Q: What does HSE06 hybrid DFT give for orthorhombic Mo3Al [Immm] (remark: without LO-TO splitting)?
A: The highest zone-center phonon frequency is 381 cm-1.

Task: estimate the HSE06 hybrid DFT result for tetragonal Nb3Pd2 [I4/mmm] (remark: without LO-TO splitting).
Answer: highest zone-center phonon frequency 243 cm-1

Task: estimate the PBEsol+D3(BJ) result for trigonal ordered Al0.5Ga0.5SiO3 [P31m] (remark: doubtful: it includes the strain energy of another functional's geometry).
Answer: formation energy -2.55 eV/atom

Q: What does SCAN give for Sc6Ga2N [Fm-3m] (+1% biaxial strain in the (001) plane)?
A: The density of states within about 0.2 eV of the Fermi level is 0.912 states/eV per atom.

Task: estimate the OFR2 result for ScInPbI6 [P312].
Answer: hole mass (harmonic mean over directions) 1.362 m_e

Q: What does GGA-PBEsol give for Cd2OS [Cm]?
A: The volume is 19.8 Å³/atom.

Q: What does r²SCAN+D3(BJ) give for W2SnS3Se3 [Cm] (+1.6% biaxial strain in the (001) plane) (remark: without LO-TO splitting)?
A: The highest zone-center phonon frequency is 381 cm-1.

Task: estimate the GGA-PBEsol result for FeNiP [P-62m].
Answer: density of states within about 0.2 eV of the Fermi level 0.618 states/eV per atom, spin polarisation near the Fermi level -70.05 % and largest spin moment on one atom 1.298 μB

Task: estimate the r2SCAN meta-GGA result for tetragonal ordered Li0.5Na0.5AlS2 [I-4] (on the lattice of LiAgAl2S4).
Answer: static dielectric constant 6.1

Task: estimate the PET-MAD-S 1.6 (machine-learned potential) result for rock-salt MgSe [Fm-3m] (-2.25% uniaxial strain along [111], other dimensions held).
Answer: energy relative to the unstrained cell 4.425 meV/atom and uniaxial stress, positive in tension -3.083 GPa

Q: What does HSE06 hybrid DFT give for NiAu4 [I4/m]?
A: The highest zone-centre vibration of the computed cell is 163.8 cm⁻¹.

Q: What does GGA-PBEsol give for orthorhombic ordered Zn0.5Cd0.5Cu2O3 [Pmm2]?
A: The density is 6.715 g/cm³, the mean distance to the nearest neighbour is 1.936 Å, the lattice constant b is 9.747 Å and the mean distance from the Zn site to its 6 nearest neighbours is 2.196 Å.

Q: What does MS-PBEl give for hexagonal CrSi2 [P6422]?
A: The volume is 11.7 Å³/atom.
Measurements on it find a volume of 12.02 Å³/atom (diffraction).

Task: estimate the GGA-PBEsol result for tetragonal CaCo2SiSb [I4mm].
Answer: volume 16.7 Å³/atom

Task: estimate the r²SCAN+D3(BJ) result for tetragonal Bi2OS2 [P4/nmm] (remark: without LO-TO splitting).
Answer: highest zone-center phonon frequency 484 cm-1

Task: estimate the DFT-LDA result for triclinic ordered Zn0.5Cd0.5AsP [P1].
Answer: volume 20.7 Å³/atom

Task: estimate the HSE06 hybrid DFT result for orthorhombic B3As2Sb [Imm2] (+1.2% biaxial strain in the (010) plane).
Answer: calculated band gap 1.52 eV

Q: What does HSE06 hybrid DFT give for tetragonal MoIr2Al [P4/mmm]?
A: The elastic constant C13 is 199.4 GPa, the elastic constant C33 is 472.5 GPa, the elastic constant C44 is 210.7 GPa, the Poisson's ratio (Hill average) is 0.244, the longitudinal speed of sound in a polycrystal is 6.032 km/s and the transverse speed of sound in a polycrystal is 3.512 km/s.

Task: estimate the r2SCAN meta-GGA result for tetragonal ordered Hf0.5Zr0.5Au [P4mm].
Answer: lowest optical phonon at the zone centre (negative if imaginary) 91.43 cm⁻¹

Task: estimate the r2SCAN meta-GGA result for triclinic ordered CuGa0.5Al0.5Se0.5S1.5 [P1].
Answer: mean electron effective mass 0.20 m_e

Q: What does r2SCAN meta-GGA give for cubic TaRuAs [F-43m]?
A: The hole mass (harmonic mean over directions) is 0.617 m_e, the shear modulus (Hill average) is 72.55 GPa, the Young's modulus (Hill average) is 194.9 GPa, the elastic constant C11 is 283.2 GPa and the elastic constant C12 is 169.0 GPa.

Q: What does GGA-PBEsol give for Hf2Nb2C3N [Pmmm]?
A: The calculated band gap is 0.00 eV.

Task: estimate the GGA-PBEsol result for monoclinic Rb2PbI4 [C2/m].
Answer: calculated band gap 2.40 eV

Q: What does rVV10 give for TiSn3Se8 [P2/m] (+1.2% uniaxial strain along [100])?
A: The calculated band gap is 0.00 eV.

Task: estimate the HSE06 hybrid DFT result for IrCo7 [Fm-3m].
Answer: calculated band gap 0.00 eV

Task: estimate the GGA-PBEsol result for orthorhombic ordered Mg0.5Hg0.5Se [Pmn21].
Answer: formation energy -0.66 eV/atom

Task: estimate the r²SCAN+SOC result for MgAuSb [F-43m].
Answer: volume 22.5 Å³/atom

Q: What does TPSS give for AgYSSe [R3m] (on the lattice of NaYSSe)?
A: The calculated smallest direct gap is 2.272 eV.

Q: What does HSE06 hybrid DFT give for AgInTe2 [I-42d] (+2.25% uniaxial strain along [110])?
A: The calculated smallest direct gap is 0.954 eV, the energy relative to the unstrained cell is 2.123 meV/atom and the uniaxial stress, positive in tension is 0.886 GPa.
In experiments on unstrained AgInTe2 (I-42d), the smallest direct gap is 1.12 eV (300 K, absorption).

Q: What does GGA-PBEsol give for tetragonal Nb2GaSb3 [P-4m2] (remark: without LO-TO splitting)?
A: The highest zone-center phonon frequency is 244 cm-1.

Task: estimate the DFT-LDA result for Ca2PdO4 [Cmmm].
Answer: formation energy -2.28 eV/atom

Q: What does SevenNet-0 (machine-learned potential) give for tetragonal PbTe3 [P4/mmm]?
A: The formation energy is -0.18 eV/atom.